DFT results

PBEsol on HSE06 bands + spin-orbit coupling gives zinc-blende GaAs in F-43m (+2.4% uniaxial strain along [110]) an orientation-averaged electron mobility at 300 K of 9932 cm2/V·s, a longitudinal electron mobility (parallel to stress, 300 K) of 9705 cm2/V·s, an average electron mobility perpendicular to the stress at 300 K of 10040 cm2/V·s, a p-type carrier mobility at 300 K (orientational average) of 691.8 cm2/V·s, a hole mobility along the stress direction at 300 K of 352.2 cm2/V·s and a mean hole mobility transverse to the applied stress at 300 K of 861.5 cm2/V·s. In the lab, unstrained GaAs (F-43m) shows an electron mobility of 8000 cm²/(V s) (295 K, Hall mobility) and a hole mobility of 400 cm²/(V s) (300 K, handbook's upper value for pure samples).
PBEsol on HSE06 bands + spin-orbit coupling predicts that BN in F-43m (-1.5% biaxial strain in the (001) plane) has an orientation-averaged electron mobility at 300 K of 1407 cm2/V·s, a mean electron mobility in the plane of strain at 300 K of 1207 cm2/V·s, an out-of-plane electron mobility at 300 K under in-plane strain of 1806 cm2/V·s, a p-type carrier mobility at 300 K (orientational average) of 577.0 cm2/V·s and an average hole drift mobility in the plane of strain at 300 K of 544.1 cm2/V·s. When BN (cubic, F-43m) is measured, the hole mobility is 500 cm²/(V s) (300 K, p-type, acceptor concentration 5e18 cm-3). When unstrained BN (cubic, F-43m) is measured, the electron mobility is 200 cm²/(V s) (300 K).
PBEsol on HSE06 bands + spin-orbit coupling gives BaAlSiH in P3m1 (-1.6% uniaxial strain along [0001]) an orientation-averaged electron mobility at 300 K of 137.1 cm2/V·s, a longitudinal electron mobility (parallel to stress, 300 K) of 51.78 cm2/V·s, an average electron mobility perpendicular to the stress at 300 K of 179.7 cm2/V·s, a p-type carrier mobility at 300 K (orientational average) of 115.4 cm2/V·s, a hole mobility along the stress direction at 300 K of 74.98 cm2/V·s and a mean hole mobility transverse to the applied stress at 300 K of 135.6 cm2/V·s.
PBEsol on HSE06 bands + spin-orbit coupling predicts that B1 barium sulphide (under 2 GPa) has an orientation-averaged electron mobility at 300 K of 46.72 cm2/V·s.
PBEsol on HSE06 bands + spin-orbit coupling predicts that aluminum antimonide in F-43m (uniaxial strain ε = -3% along [110]) has an orientation-averaged electron mobility at 300 K of 403.2 cm2/V·s, a longitudinal electron mobility (parallel to stress, 300 K) of 329.8 cm2/V·s, an average electron mobility perpendicular to the stress at 300 K of 439.8 cm2/V·s, a p-type carrier mobility at 300 K (orientational average) of 1048 cm2/V·s, a hole mobility along the stress direction at 300 K of 2006 cm2/V·s and a mean hole mobility transverse to the applied stress at 300 K of 569.6 cm2/V·s. Experiment gives unstrained AlSb (F-43m) an electron mobility of 200 cm²/(V s) (295 K, Hall mobility). Experiment gives unstrained AlSb (cubic, F-43m) a hole mobility of 420 cm²/(V s) (300 K).
PBEsol on HSE06 bands + spin-orbit coupling gives CuAu-ordered Ga$_{0.5}$Al$_{0.5}$N ((001) in-plane biaxial strain of +2.4%) (remark: doubtful) an orientation-averaged electron mobility at 300 K of 1057 cm2/V·s, a mean electron mobility in the plane of strain at 300 K of 1152 cm2/V·s and an out-of-plane electron mobility at 300 K under in-plane strain of 868.5 cm2/V·s. In the lab, Ga0.5Al0.5N (alloy, P63mc) shows an electron mobility of 74 cm²/(V s) (film, 4.4e+18 carriers per cm³, n-type, Si-In co-doped).
PBEsol on HSE06 bands + spin-orbit coupling gives MgHgS2 in P-4m2 (remark: doubtful) an orientation-averaged electron mobility at 300 K of 209.2 cm2/V·s, a μ$_e$,ab (300 K) of 207.6 cm2/V·s, a μ$_n$ (∥ c, T = 300 K) of 212.5 cm2/V·s, a longitudinal electron mobility (parallel to stress, 300 K) of 212.5 cm2/V·s and an average electron mobility perpendicular to the stress at 300 K of 207.6 cm2/V·s.
PBEsol on HSE06 bands + spin-orbit coupling gives ScInN2 in P-4m2 (-1% biaxial strain in the (001) plane) an orientation-averaged electron mobility at 300 K of 566.7 cm2/V·s, a mean electron mobility in the plane of strain at 300 K of 607.2 cm2/V·s, an out-of-plane electron mobility at 300 K under in-plane strain of 485.7 cm2/V·s, a p-type carrier mobility at 300 K (orientational average) of 43.92 cm2/V·s, an average hole drift mobility in the plane of strain at 300 K of 39.41 cm2/V·s and a hole mobility μ$_⊥$ at 300 K (perpendicular to the strain plane) of 52.94 cm2/V·s.
PBEsol on HSE06 bands + spin-orbit coupling gives zinc blende gallium antimonide in F-43m (uniaxial strain ε = +2% along [001]) an orientation-averaged electron mobility at 300 K of 40550 cm2/V·s, a longitudinal electron mobility (parallel to stress, 300 K) of 37360 cm2/V·s, an average electron mobility perpendicular to the stress at 300 K of 42140 cm2/V·s, a p-type carrier mobility at 300 K (orientational average) of 2135 cm2/V·s, a hole mobility along the stress direction at 300 K of 1313 cm2/V·s and a mean hole mobility transverse to the applied stress at 300 K of 2547 cm2/V·s. Measurements on unstrained GaSb (cubic, F-43m) find a hole mobility of 1400 cm²/(V s) (300 K). Measurements on unstrained GaSb (sphalerite, F-43m) find an electron mobility of 4000 cm²/(V s) (298 K).
PBEsol on HSE06 bands + spin-orbit coupling predicts that ordered ZnS$_{0.5}$Se$_{0.5}$ in P3m1 ((0001) in-plane biaxial strain of -1.5%) has an orientation-averaged electron mobility at 300 K of 529.9 cm2/V·s, a mean electron mobility in the plane of strain at 300 K of 515.9 cm2/V·s, an out-of-plane electron mobility at 300 K under in-plane strain of 558.0 cm2/V·s, a p-type carrier mobility at 300 K (orientational average) of 87.98 cm2/V·s, an average hole drift mobility in the plane of strain at 300 K of 117.3 cm2/V·s and a hole mobility μ$_⊥$ at 300 K (perpendicular to the strain plane) of 29.32 cm2/V·s.
PBEsol on HSE06 bands + spin-orbit coupling gives ZrPtGe in F-43m ((111) in-plane biaxial strain of -1%) an orientation-averaged electron mobility at 300 K of 64.77 cm2/V·s, a mean electron mobility in the plane of strain at 300 K of 62.11 cm2/V·s, an out-of-plane electron mobility at 300 K under in-plane strain of 70.07 cm2/V·s, a p-type carrier mobility at 300 K (orientational average) of 288.7 cm2/V·s, an average hole drift mobility in the plane of strain at 300 K of 361.2 cm2/V·s and a hole mobility μ$_⊥$ at 300 K (perpendicular to the strain plane) of 143.6 cm2/V·s.
PBEsol on HSE06 bands + spin-orbit coupling predicts that alpha-magnesium hydride (uniaxial strain ε = +1% along [110]) has an orientation-averaged electron mobility at 300 K of 293.6 cm2/V·s, a longitudinal electron mobility (parallel to stress, 300 K) of 352.1 cm2/V·s and an average electron mobility perpendicular to the stress at 300 K of 264.3 cm2/V·s.